DFT results

Task: estimate the r²SCAN result for LiScSi (lithium scandium silicide) [No. 216].
Answer: bulk modulus K 57 GPa

Q: What does r²SCAN give for Ni2In2O7 [Imma]?
A: The magnetic moment per atom is 0.00 μ_B/atom.

Task: estimate the r²SCAN result for Ag₈Ru₈O₂₇ (silver ruthenium oxide) [No. 1].
Answer: ΔH_f -0.74 eV atom⁻¹

Q: What does r²SCAN+rVV10 give for ZnSbO₃F [No. 29]?
A: The G is 62 GPa and the Young's modulus E is 164 GPa.

Task: estimate the HSEsol result for CdIn₃₂Sn₈S₃₁ (cadmium indium tin sulfide) [No. 1].
Answer: magnetic moment per atom 0.00 μ_B/atom

Q: What does r²SCAN give for KC₂PO₄N₄H₆ [No. 43]?
A: The G is 13 GPa and the Young's modulus E is 33 GPa.

Q: What does HSE give for CdZn₄Be₃Se₈ (cadmium zinc beryllium selenide) [No. 1] (carriers: holes)?
A: The HSE06 hole effective mass along the lightest direction is 0.30 m_0, the m_h* in the heaviest direction (HSE06) is 1.36 m_0, the assured hole DOS mass m_dh calculated with the HSE06 hybrid functional is 0.60 m_0, the HSE06 hole complexity factor is 1.1, the assured hole Fermi surface complexity factor (HSE06) is 1.1 and the smallest HSE06 direct gap between the top two valence bands near the band edge is 0.11 eV.

Q: What does r²SCANh give for Al₃₁ZnAs₃₁Po [No. 160]?
A: The magnetic moment per atom is 0.00 μ_B/atom.

Q: What does r²SCAN+rVV10 give for the Mn-Sn-Bi compound Mn₃SnBi [No. 62]?
A: The bulk modulus K is 51 GPa.

Task: estimate the r²SCAN result for RhBO3 [R-3c].
Answer: bulk modulus K 231 GPa

Task: estimate the r²SCAN+rVV10 result for Hg7SnAs4I6 [P213].
Answer: ΔH_f -0.26 eV atom⁻¹

Task: estimate the r²SCAN result for the (11-26) surface of ScCuSb (scandium copper antimonide) [No. 160].
Answer: surface energy per unit area 1.24 J/m2

Q: What does HSE give for T′-PdLa₂O₄ [No. 139]?
A: The calculated band gap is 0.57 eV.

Q: What does r²SCAN give for Y₅Os₄Ge₁₀ (yttrium osmium germanide) [No. 127]?
A: The atomic volume is 19.3 Å³ per atom.

Task: estimate the HSE result for SiS₂ [No. 122].
Answer: calculated band gap 3.99 eV

Q: What does r²SCAN give for the Zr-Fe-Co compound ZrFeCo [No. 74]?
A: The atomic volume is 14.4 Å³ per atom.

Q: What does r²SCAN give for AlBeY₂BO₇ [No. 4]?
A: The calculated direct gap E_g^dir is 5.79 eV.

Task: estimate the r²SCAN+rVV10 result for ReZn₂As₃O₁₃ [No. 147].
Answer: G 54 GPa and Young's modulus E 138 GPa

Q: What does r²SCAN give for Y2Ir2Se [I4/mmm]?
A: The theoretical density is 9.88 g cm⁻³, the cohesive energy is 6.20 eV atom⁻¹ and the Fermi-level density of states is 0.478 per eV per atom.

Task: estimate the r²SCAN result for AlSi2C2N [P3m1].
Answer: atomic volume 10.4 Å³ per atom

Task: estimate the r²SCAN result for YMnFeO₄ (yttrium manganese iron oxide) [No. 91].
Answer: theoretical density 5.06 g cm⁻³, energy above the convex hull of competing phases 103 meV/atom and cohesive energy 5.81 eV atom⁻¹

Task: estimate the r²SCAN result for Ti₂AlSi₃ (titanium aluminum silicide) [No. 38].
Answer: G 108 GPa and Young's modulus E 256 GPa

Q: What does the study of adsorption in HSE06+D4 (starting from r²SCAN's structures) give for the V₃Cr₂Sc₃Co₄O₁₆ (100) surface [No. 4] (slab: large)?
A: The HSE06-D4 adsorption energy of CO is -1.41 eV.

Q: What does r²SCAN give for SnSiO4 [I41/amd]?
A: The atomic volume is 10.6 Å³ per atom.

Task: estimate the r²SCAN result for Co2Si [Pnma].
Answer: G 118 GPa and Young's modulus E 303 GPa
When Co2Si (Pnma) is measured, the Young's modulus is 150 GPa.

Task: estimate the r²SCAN+rVV10 result for La₃₂BTe₂₃ [No. 82].
Answer: magnetic moment per atom 0.00 μ_B/atom

Task: estimate the RPBE result for the (114) surface of NiCu12Ga3 [P4/mmm] (remark: on (114), nearest to Ni).
Answer: activation barrier E_a for dissociating gaseous H₂ on the surface, calculated with the RPBE functional 0.22 eV

Q: What does HSE give for CoAsP [No. 14]?
A: The calculated direct gap E_g^dir is 0.83 eV and the calculated E_g^SOC is 0.72 eV.

Q: What does PBEsol ΔSCF, scaled to measurement give for AlSr₃O₄F [No. 140]?
A: The estimated energy of the first Ce³⁺ 4f–5d absorption band is 3.30 eV.

Task: estimate the r²SCAN+rVV10 result for the (0001) surface of Hf₆Sn₂C₅ (hafnium tin carbide) [No. 166].
Answer: surface energy per unit area 0.73 J/m2

Task: estimate the r²SCAN result for Si₂ON₂ [No. 44].
Answer: bulk modulus K 125 GPa

Q: What does r²SCAN+rVV10 give for Zn₂In₂Se₅ (zinc indium selenide) [No. 164] (without spin polarization)?
A: The theoretical density is 5.47 g cm⁻³, the cohesive energy is 3.11 eV atom⁻¹ and the Fermi-level density of states is 0.367 per eV per atom.